First-principles data

compound  symmetry  case  experiment  functional  remark  result
L12 Ir3U  -  -  -  DFT (PBEsol)  -  mean density of states in a window of roughly ±0.2 eV centred on EF 0.950 states/eV per atom; avg. Fermi velocity vF 2.629 10⁵ m/s; Voigt–Reuss–Hill shear modulus 136.8 GPa; polycrystalline Young's modulus (Hill) 356.2 GPa; elastic constant C11 464.9 GPa; elastic constant C12 216.9 GPa
MgSnSeTe  P63mc, No. 186  -  -  GLLB-SC  -  mh* (harmonic average over directions) 0.512 mₑ
InFeRuTa  F-43m, No. 216  -  -  HSE06 hybrid DFT  -  calculated direct band gap 1.223 eV; Voigt–Reuss–Hill shear modulus 134.8 GPa; polycrystalline Young's modulus (Hill) 338.3 GPa; elastic constant C11 384.9 GPa; elastic constant C12 152.2 GPa; elastic constant C44 148.8 GPa
PdRhAs  P4/nmm, No. 129  +1.6% uniaxial strain parallel to [100]  -  LAK  -  mean density of states in a window of roughly ±0.2 eV centred on EF 0.149 states/eV per atom
Mo (molybdenum)  -  -0.75% biaxial strain parallel to (111)  -  TPSS  -  mean density of states in a window of roughly ±0.2 eV centred on EF 0.603 states/eV per atom; avg. Fermi velocity vF 8.026 10⁵ m/s
ordered Bi4Se0.5S2.5  C2/m, No. 12  -  -  MACE-MPA-0 (machine-learned potential)  doubtful: it includes the strain energy of another functional's geometry  E_form -0.2 eV atom⁻¹
Al6Si5  R-3c, No. 167  pressure: 5 GPa  -  HSE06 hybrid DFT  -  calculated E_gap 0.9 eV
C5H5FBrN  P21/m  -  -  r2SCAN+D3(BJ)  doubtful  CBM effective mass 2.80 mₑ
BaHfSb2O8  C2/m  on the lattice of BaHfAs2O8  -  r2SCAN0  -  calculated E_gap 5.4 eV
HoSCl  Pmmn, No. 59  pressure: 2 GPa  -  rev-vdW-DF2+SOC  -  largest local spin magnetic moment μ_spin 3.631 μB; maximum absolute site-resolved orbital moment m_orb 3.060 μB
CI2Se4  Pna21  -  -  HSE06+D3  -  longest I–X distance (X = first-shell neighbor) 2.833 Å
SrPbO3 (strontium metaplumbate)  R-3c, No. 167  -  SrPbO3 (Pnma): formation enthalpy = -949.4 kJ/mol (powder, 298.15 K, isoperibol solution calorimetry in 6M HCl)  DFT (PBEsol)  -  E_form -1.8 eV atom⁻¹
ordered Rb2Se0.25S0.25Te0.5  P2/m, No. 10  -  -  DFT (PBEsol)  -  E_form -1.0 eV atom⁻¹
Mg3BN3  P4/mmm  +1% biaxial strain in the (001) plane  unstrained Mg3BN3 (P63/mmc): volume = 12.46 Å³/atom (diffraction)  DFT-LDA  -  average volume per atom 10 Å^3/atom
SbAlO3  R3m  -  -  DFT (PBEsol)  -  photon energy at which the absorption coefficient reaches 10 μm⁻¹ 3.266 eV; reflectivity at 589 nm 18.92 %; n(589 nm) 2.539; extinction coefficient at 589 nm 0.000; n(193 nm) 2.230; extinction coefficient at 193 nm 1.771
ordered Cs0.5Rb0.5Ag3Te2  C2/m, No. 12  [001] axis strained by +1.6%, remaining dimensions unchanged  -  HSE06 hybrid DFT  doubtful: the result may have an error that comes from the set-up or the analysis  mh* (harmonic average over directions) 0.673 mₑ
PbScIO6  P312, No. 149  -  -  MACE-MPA-0 (machine-learned potential)  -  average volume per atom 15 Å^3/atom
Al4PtNiCo10  Imm2, No. 44  -  -  EAM (force field)  -  average volume per atom 12 Å^3/atom
NbSrNO2  Ima2, No. 46  pressure: 10 GPa  NbSrNO2 (perovskite, I4/mcm) at ambient pressure: band gap = 1.8 eV (powder, UV-vis diffuse reflectance spectroscopy)  HSE06 hybrid DFT  -  calculated direct band gap 2.394 eV
ordered MoReS3.5Se0.5  P3m1, No. 156  pressure: 1 GPa  -  r2SCAN+D3(BJ)  -  length of lattice vector a 3.199 Å; c-axis lattice parameter 24.06 Å; crystallographic density Dx 6.758 g/cm³; average nearest-neighbor distance ⟨dNN⟩ 2.400 Å; minimum first-shell distance around Re 2.372 Å; longest Re–X distance (X = first-shell neighbor) 2.390 Å
CrCs4Te4  I-42m, No. 121  -  -  DFT (PBEsol)  -  total magnetic moment per atom 0.2 Bohr magnetons per atom
Mg3P2  C2/m  -1.6% biaxial strain in the (001) plane  -  r2SCAN meta-GGA  -  elastic strain energy 4.494 meV per atom; mean in-plane stress σ∥ (positive = tensile) -2.306 GPa
Al2PAs  R3m  -  -  r2SCAN meta-GGA  doubtful  CBM effective mass 0.32 mₑ
CsGeO6Cl  P312, No. 149  -0.8% uniaxial strain parallel to [11-20]  -  HSE06 hybrid DFT  -  calculated direct band gap 4.413 eV; elastic strain energy 0.564 meV per atom; uniaxial stress σ (positive in tension) -1.322 GPa